{"compound": "gallium aluminum chloride GaAlCl4", "space_group": "P2_1/c", "system": "Se-on-Cl substitution (site 2 of 4), substituted fraction x = 1/16", "method": "rVV10", "substitution energy [eV]": 2.75}
{"compound": "CaMgAuIn", "system": "(110) film, about 12 Å thick (on the ordered crystal's own axes), with Al for the outermost In", "method": "optB88-vdW", "calculated band gap [eV]": 0.00}
{"compound": "Na2Cu2ZrS4", "space_group": "C2/m", "system": "(010) surface, 5.5 Å film", "method": "DFT-r2SCAN", "ionization potential [eV]": 3.97}
{"compound": "strontium platinum oxide SrPtO3", "space_group": "Cmcm", "system": "(110) facet, 9.2 Å thin film", "method": "DFT-r2SCAN", "calculated band gap [eV]": 0.35}
{"compound": "Mn-Fe-Ni compound MnFe2Ni3", "space_group": "C2/m", "method": "MACE-MPA-0 (machine-learned potential)", "volume [Å³/atom]": 11.4}
{"compound": "La-Sc-Al compound LaScAl4", "space_group": "Pmma", "method": "LDA (VWN)", "density of states within about 0.4 eV of the Fermi level [states/eV per atom]": 0.586}
{"compound": "Fe-Pt-Co compound Fe2PtCo6", "space_group": "C2/m", "method": "DFT-r2SCAN", "density of states within about 0.4 eV of the Fermi level [states/eV per atom]": 0.778, "spin polarisation near the Fermi level [%]": -67.74, "largest spin moment on one atom [μB]": 2.947}
{"compound": "lithium iron titanium oxide LiFeTi2O6", "space_group": "R3", "method": "DFT-PBEsol", "remark": "not the ground state", "elastic Debye temperature [K]": 636.7}
{"compound": "KNaMnH6", "space_group": "F-43m", "method": "DFT-r2SCAN", "volume [Å³/atom]": 12.9}
{"compound": "Ca-Ag-Bi compound CaAgBi", "space_group": "Cmc2_1", "system": "neutral Ca vacancy, supercell size: 24 atoms, reference: pure elements", "method": "vdW-DF2", "remark": "doubtful: it includes the strain energy of another functional's geometry", "formation energy [eV]": 1.70}
{"compound": "Hf-Mo-Fe compound Hf3MoFe8", "space_group": "Cm", "system": "neutral Fe vacancy (site 2 of 4), periodic cell with 36 atoms", "method": "DFT-PBEsol", "density of states within about 0.4 eV of the Fermi level [states/eV per atom]": 1.227, "spin polarisation near the Fermi level [%]": -4.97, "net spin moment of the cell [μB]": 29.06, "largest spin moment on one atom [μB]": 1.655}
{"compound": "Zr-Ni-Ga compound ZrNiGa", "space_group": "P-62m", "system": "(10-10) facet, 17.7 Å thin film", "method": "DFT-HSE06", "density of states within about 0.2 eV of the Fermi level [states/eV per atom]": 0.375}
{"compound": "A15 Nb3Au", "method": "DFT-r2SCAN", "formation energy [eV/atom]": -0.13}
{"compound": "Au3Zn7Cu", "space_group": "Cm", "method": "BLYP", "remark": "doubtful: it includes the strain energy of another functional's geometry", "formation energy [eV/atom]": -0.11}
{"compound": "LiCdInTe3", "space_group": "P1", "method": "MACE-MPA-0 (machine-learned potential)", "volume [Å³/atom]": 34.5}
{"compound": "Ru-Sn compound RuSn", "space_group": "Pm-3m", "system": "(110) facet, 13.6 Å thin film", "method": "r2SCAN+SOC", "calculated band gap [eV]": 0.00}
{"compound": "Cd4HgS4Se", "space_group": "R3m", "method": "r2SCAN+D3(BJ)", "volume [Å³/atom]": 25.8}
{"compound": "NbWTi4Si2C8", "space_group": "Pm", "method": "DFT-r2SCAN", "volume [Å³/atom]": 12.5}
{"compound": "RuPtNi2Al2", "system": "(110) film, about 8 Å thick, with Ge for the outermost Al", "method": "DFT-PBEsol", "mean distance to the nearest neighbour [Å]": 2.460, "height between the outermost atoms [Å]": 6.396, "distance from a replaced site to the nearest atom of the rest of the film [Å]": 2.367}
{"compound": "Ag3Cu2", "space_group": "P4/mmm", "system": "(101) surface, 11.1 Å film", "method": "r2SCAN+SOC", "density of states within about 0.2 eV of the Fermi level [states/eV per atom]": 0.282}
{"compound": "MgGeO3 ilmenite", "system": "(10-11) facet, 16.4 Å thin film", "experimental value": "bulk MgGeO3 (Pbca): optical gap 5.68 eV (polycrystal, 295 K, diffuse reflectance)", "method": "DFT-HSE06", "calculated band gap [eV]": 4.34}
{"compound": "Cu2ZnSiSSe3", "space_group": "Cm", "system": "In-on-Zn substitution, substituted fraction x = 1/4", "method": "DFT-r2SCAN", "substitution energy [eV]": 1.35}
{"compound": "Rh-Ni compound RhNi4", "space_group": "I4/m", "method": "PBEsol+DMFT", "largest lasting moment of a d shell in the paramagnet [μB]": 0.267, "largest instantaneous moment of a d shell [μB]": 1.233, "mass enhancement of the quasiparticles": 1.867}
{"compound": "molybdenum boride Mo3B2", "space_group": "P4/mbm", "system": "S-on-B substitution, substituted fraction x = 1/12", "method": "DFT-r2SCAN", "lattice constant a [Å]": 6.053, "lattice constant c [Å]": 3.175, "mean distance from the doped site to its nearest neighbour [Å]": 2.301, "change in volume per atom [%]": 2.004}